Simulation summary

Sb$_6$SSe$_4$Te$_4$ (Cm), freestanding sheet, 2-layer by rVV10 => electron band mass 0.10 m₀
selenium (Se) (P3$_1$21), point defect Bi$_{\mathrm{Se}}$, sublattice concentration 1/27 by PBE+D3(BJ) => lattice parameter a 4.072 Å, c-axis lattice parameter 5.156 Å, average distance from the dopant site to its 2 nearest neighbors 2.754 Å, ΔV/V (per-atom volumes) 0.636 %
CoNiAg$_2$Cu$_4$ (Pm) by PBEsol => net magnetization 0.25 Bohr magnetons per atom
lithium orthotitanate (Li$_4$TiO$_4$) (Cmcm), point defect Sb$_{\mathrm{Ti}}$, sublattice concentration 1/4 by AM05 (remark: doubtful: it includes the strain energy of another functional's geometry) => substitution energy E$_{sub}$ 6.94 eV
Fe3Ge2 (P-6m2) by r2SCAN => density of states N(E) averaged over approximately E$_F$ ± 0.4 eV 0.529 states/eV per atom, spin polarization around the Fermi energy -33.14 %, max. atomic spin moment m$_s$ 2.547 Bohr magnetons
NiPt (11-20) (P-6m2), film thickness 9.4 Å by AM05 => work function φ 4.66 eV
Hg$_2$Zn$_3$S$_4$Se (010) (Imm2), film thickness 7.9 Å by HSE06 => calculated VBM–CBM gap 1.90 eV
MnCdPI (11-20) (P3m1), film thickness 3.9 Å by PBE => max. atomic spin moment m$_s$ 4.122 Bohr magnetons
In2CS (R3m), (11-20) surface, 11.5 Å film by r2SCAN => specific surface energy 0.87 J m-2
NiMn (R-3m) by MEAM (force field) => average volume per atom 11.7 Å3/atom [experiment: NiMn (P4/mmm): volume 11.89 Å³/atom (diffraction)]
Hf$_3$C$_2$N (001) (I4/mmm), film thickness 6.9 Å by AM05 => specific surface energy 2.10 J m-2
fcc calcium (110) (Fm-3m), film thickness 9.8 Å by MEAM (force field) => specific surface energy 0.47 J m-2
MoP2 (Cmc21), (010) surface, 5.6 Å film by r2SCAN => nearest-neighbor distance averaged over all atoms 2.276 Å, vertical distance between the film's topmost and bottommost nuclei 4.509 Å, closest atom–atom distance 2.183 Å
ZrTa$_2$C$_3$ (P-3m1), point defect Hf$_{\mathrm{Zr}}$, sublattice concentration 1/4 by PBEsol => lattice parameter a 3.186 Å, c-axis lattice parameter 7.815 Å, average distance from the dopant site to its 6 nearest neighbors 2.292 Å, ΔV/V (per-atom volumes) -0.336 %
HfNi$_2$Si$_2$ (I4/mmm) by PBE => lattice parameter a 3.753 Å, c-axis lattice parameter 9.688 Å, crystal density 8.569 g/cm³, nearest-neighbor distance averaged over all atoms 2.391 Å, closest atom–atom distance 2.266 Å
HfWN2 (P-6m2), (11-20) surface, 8.8 Å film by r2SCAN => calculated VBM–CBM gap 0.00 eV